Within PW91, Ru2FeNi in C2/m (-2.4% biaxial strain in the (001) plane) is found to have a net spin moment of 0.55 μ_B/atom.

Within PBEsol, trigonal Sn2CdSSe2 in P3m1, #156 is found to have a bulk modulus B0 of 63 GPa.

K5AgSe3 in P-62m was studied in PBEsol (remark: doubtful: the cell is unstable against strain in DFT), where its C11 equals 27.87 GPa, its C12 equals 24.32 GPa, its C13 equals 0.14 GPa, its C33 equals 23.64 GPa and its C44 equals -6.75 GPa.

Within EDIP (force field), open-framework silicon (Si24) is found to have a VRH shear modulus G of 25.68 GPa, a VRH Young's modulus of 70.46 GPa, an E − E(Ia-3) of -48.37 meV atom⁻¹, a polycrystalline Poisson's ratio ν (Hill average) of 0.372, an estimated Vickers hardness (empirical correlation) of 3.878 GPa and a longitudinal sound velocity vl (polycrystalline) of 7.764 km s⁻¹. In the lab, Si (Fd-3m) shows a shear modulus of 64.1 GPa, a Young's modulus of 160 GPa (300 K, nominal value), a Poisson's ratio of 0.27 (single crystal, in (100) plane) and a microindentation hardness of 11.27 GPa. In the lab, Si (cubic, Fd-3m) shows a longitudinal speed of sound of 9 km/s.

cubic STO was studied in SevenNet-0 (machine-learned potential), where its lowest zone-center optical phonon frequency (negative if imaginary) equals -105.6 cm^-1.

Within PET-MAD-S 1.6 (machine-learned potential), tetragonal AgInTe2 (silver indium telluride) in P-4m2, #115 (at p = 1.5 GPa) is found to have a lowest zone-center optical phonon frequency (negative if imaginary) of 28.06 cm^-1.

Within vdW-DF-cx, orthorhombic NiPtPdRu in Pmmm, #47 (lattice fixed to that of RuCoPtNi) is found to have a net spin moment of 0.00 μ_B/atom.

Within PBE+U, cubic Sn4Co3MgO12 in Im-3, #204 is found to have a ΔEf of -1.80 eV atom⁻¹.

Mg2CdZnO4 in I4/mmm was studied in PBE, where its computed VBM–CBM gap equals 0.53 eV.

Within HSE06, tetragonal TiHfPb2O6 in I4/m, #87 ((001) plane strained biaxially by +0.8%) is found to have a computed smallest direct gap of 3.670 eV.

Within r²SCAN, monoclinic CdP4 (cadmium tetraphosphide) in P21/c, #14 is found to have a lattice parameter a of 5.288 Å, a lattice parameter b of 5.176 Å, a unit cell dimension c of 7.661 Å, a calculated density of 3.793 g/cm3, an average nearest-neighbor distance ⟨dNN⟩ of 2.276 Å and a β (conventional cell) of 99.39 deg. When it is measured, a = 5.27, b = 5.19, c = 7.66 Å (X-ray diffraction, on the paper's own axes) and the density is 3.9 g/cm³ (monoclinic).

orthorhombic GaCa in Cmcm, #63 was studied in PBE, where its N(E) within ~0.2 eV of EF equals 0.529 states/eV per atom, its directionally averaged bare plasma frequency equals 4.067 eV and its bulk resistivity × MFP, directional mean equals 17.83 10⁻¹⁶ Ω m².